First-principles data

Within HSE06, the (010) surface of In<sub>4</sub>Au<sub>5</sub>Co [Cm] (film thickness 8.8 Å) (remark: doubtful) is found to have a work function of 4.32 eV. Mn<sub>3</sub>N<sub>2</sub> [P4/mmm] was studied in r2SCAN, where its density of states N(E) averaged over approximately E<sub>F</sub> ± 0.4 eV equals 0.318 states/eV per atom and its maximum local spin moment equals 3.517 μB. In experiments on Mn3N2 (I4/mmm), the ordered moment is 3.4 μB (for Mn, 11 K, neutron powder diffraction). BiSb3Se2Te4 [Pm] was studied in BLYP+D3 (remark: doubtful: it includes the strain energy of another functional's geometry), where its energy of mixing ΔE<sub>mix</sub> (reference states: Sb<sub>2</sub>SeTe<sub>2</sub> and Bi<sub>2</sub>SeTe<sub>2</sub>, both in space group R-3m) equals 0.990 meV per atom. Within N12, MnCaCsCl<sub>6</sub> [C2] is found to have a maximum local spin moment of 3.585 μB.